| Formula | Space group | Method | Average volume per atom [A^3/atom] | experiment |
|---|---|---|---|---|
| CaAu6In | Amm2 | r2SCAN | 19.3 | - |
| Hf3RhO | Cmcm | r2SCAN | 16.2 | - |
| tolovkite (IrSbS) | - | r2SCAN | 18.7 | IrSbS (Pca21): volume 18.23 Å³/atom (diffraction) |
| NiCr3(PO4)4 | Pm | r2SCAN+U | 10.8 | - |
| Fr2CmO3 | Cmc21 | r2SCAN | 24.9 | - |
| K3GdSb2O6 | P-3m1 | r2SCAN | 19.0 | - |
| InMo2O7F | P2/c | r2SCAN | 13.6 | - |
| Sc2HfTiAs4 | P2/m | r2SCAN | 19.5 | - |
| Ti2Rh5Ir | Pbam | r2SCAN | 14.0 | - |
| LaMg15 | P-6m2 | r2SCAN | 24.1 | - |
| Rb6HCl2F3 | C2/m | r2SCAN+rVV10 | 26.7 | - |
| RbAsBr4 | Cmcm | r2SCAN+rVV10 | 33.7 | - |
| Am4ZrO10 | R-3m | r2SCAN | 12.6 | - |
| dysprosium aluminate perovskite | - | r2SCAN | 10.1 | - |
| BaIrPd2In4 | R-3m | r2SCAN | 23.3 | - |
| Sc2CrRe3 | R-3m | r2SCAN | 16.8 | - |